DFT results

Crystal; Symmetry; Case; observed; Theory; Remark; Result
C14 ZrMn₂; P6₃/mmc, no. 194; -; -; DFT (r2SCAN); -; density of states within about 0.4 eV of the Fermi energy 1.222 states/eV per atom
B₆N₅P; R3, no. 146; -; -; DFT (PBE); doubtful: it includes the strain energy of another functional's geometry; formation energy -0.7 eV per atom
CrCS; Pmn2₁, no. 31; -0.8% equibiaxial strain in (001); -; MACE-MPA-0 (machine-learned potential); doubtful: it relaxed to a cell whose proportions differ from the given one's by over 8%; "strain energy 0.687 meV/atom; average in-plane stress (tensile positive) -1.166 GPa"
HfTa₂Nb₂N₅; I4mm, no. 107; -; -; DFT (PBE); -; density of states within about 0.2 eV of the Fermi energy 0.356 states/eV per atom
ScTlTe₂; I4/mcm, no. 140; -; -; DFT (PBE); -; cell volume per atom 35 A^3/atom
tantalum diselenide; P6₃/mmc, no. 194; -; -; PBE+D3(BJ); -; density of states within about 0.2 eV of the Fermi energy 0.813 states/eV per atom
Co6ZnGeC2; P4/mmm; +1.6% biaxial strain in the (001) plane; -; DFT (LDA); -; cell volume per atom 10 A^3/atom
Fe2CoCu; P2/m; on the lattice of Fe2CoPd; -; DFT (PBE); -; magnetic moment 1.8 μB per atom
ordered Hf₀.₅Zr₀.₅N; P4/mmm, no. 123; -; -; DFT (PBE); -; cell volume per atom 12 A^3/atom
HfNb₂N₃; P-3m1, no. 164; -; -; DFT (r2SCAN); -; "length of lattice vector a 3.139 Å; lattice parameter c 7.726 Å; calculated density 10.24 g/cm^3; mean nearest-neighbor separation 2.214 Å; smallest first-neighbour distance of niobium 2.214 Å; distance from Nb to its farthest first-shell neighbor 2.242 Å"
CsGeI2Br; Pmmm; +1% uniaxial strain along [100]; -; DFT (PBE); -; "harmonic average of the effective mass of holes over crystal directions 0.366 m₀; strain energy 0.278 meV/atom; tension-positive uniaxial stress 0.245 GPa"
GaAlO₃; Pmn2₁, no. 31; -0.5% equibiaxial strain in (001); -; DFT (PBE); -; cell volume per atom 14 A^3/atom
Ta₄MnZn₃Al₄; Amm2, no. 38; -; -; DFT (PBE); -; "length of lattice vector a 8.287 Å; lattice parameter b 5.062 Å; lattice parameter c 8.676 Å"
NbMnB2; Amm2; no spin; -; DFT (PBEsol); doubtful: it includes the strain energy of another functional's geometry; energy relative to the FM-initialized state 177.9 meV per Mn atom
InGaSe₃; Cm, no. 8; -; -; PET-MAD-S 1.6 (machine-learned potential); doubtful: it relaxed to a cell whose proportions differ from the given one's by over 8%; cell volume per atom 26 A^3/atom
Ti₄S₄Te₃Se; -; ultrathin sheet, biaxial in-plane strain ε = +2.4%; -; DFT (PBEsol); -; workfunction 4.8 eV
Al4PAs3; Pmm2; +1% biaxial strain in the (001) plane; -; LAK; -; cell volume per atom 23 A^3/atom
HfSSe; P3m1, no. 156; +1.5% strain along [1-100], no Poisson relaxation; -; DFT (LDA); -; "strain energy 1.647 meV/atom; tension-positive uniaxial stress 2.029 GPa"
rock salt zinc(II) oxide; -; (110) plane strained biaxially by -3%, remaining dimensions unchanged; unstrained ZnO (wurtzite, P63mc): static permittivity = 8.5 (averaged); DFT (PBE); -; ε(0) 21
B1 tantalum monocarbide; -; -; -; PET-MAD-S 1.6 (machine-learned potential); without LO-TO splitting; highest optical phonon frequency at Γ 513 cm^-1
niobium diselenide; R-3m, no. 166; -; -; GFN1-xTB (tight binding); without LO-TO splitting; highest optical phonon frequency at Γ 283 cm^-1
GeHf₃O₈; Immm, no. 71; -; -; DFT (LDA); -; cell volume per atom 11 A^3/atom
barium triselenide; P-42₁m, no. 113; +0.75% equibiaxial strain in (001); -; DFT (r2SCAN); without LO-TO splitting; highest optical phonon frequency at Γ 251 cm^-1
Cu2CdTiS4; I-42m; -; -; DFT (PBE); without LO-TO splitting; highest optical phonon frequency at Γ 401 cm^-1
W3MoSe4Te4; Pmm2; -3% uniaxial strain along [001]; -; PBE+D3(BJ); -; "distance from W to its farthest first-shell neighbor 2.709 Å; mean transverse strain ε_trans 0.623 %"
LaPb₂TaO₆; C2/m, no. 12; -2.4% equibiaxial strain in (001); -; DFT (PBEsol); -; "harmonic average of the effective mass of holes over crystal directions 0.837 m₀; strain energy 8.605 meV/atom; average in-plane stress (tensile positive) -3.763 GPa"
CaCu₂ZrSn₂; R3m, no. 160; -; -; SevenNet-l3i5 (machine-learned potential); -; "single-crystal elastic constant C44 34.42 GPa; Poisson's ratio from the Hill-averaged bulk and shear moduli 0.307; longitudinal wave velocity of the polycrystalline aggregate 4.091 km/s; S-wave velocity of the polycrystalline material 2.159 km/s; elastic Debye temperature θD 257.9 K"
MgCdIn₄S₈; F-43m, no. 216; -; -; DFT (PBE); -; formation energy -0.7 eV per atom
CdP4; P41212; -; CdP4 (P21/c): band gap = 0.91 eV; DFT (r2SCAN); -; calculated smallest direct gap 1.387 eV
ordered Sc₀.₁₂₅In₀.₈₇₅N; C2/m, no. 12; -1% uniaxial deformation along [001]; -; GFN1-xTB (tight binding); -; "strain energy 0.781 meV/atom; tension-positive uniaxial stress -2.345 GPa"
NaAgNi2O3; P212121; -; -; DFT (r2SCAN); -; maximum spin magnetic moment on a single atom 1.580 μ_B
gallium(III) nitride; P6₃/mmc, no. 194; -; GaN (wurtzite, P63mc): density = 6.1 g/cm³ (300 K); DFT (PBE); -; "calculated density 6.952 g/cm^3; mean nearest-neighbor separation 2.155 Å; length of lattice vector a 3.009 Å; lattice parameter c 5.101 Å; smallest separation between any gallium atom and another atom 2.155 Å"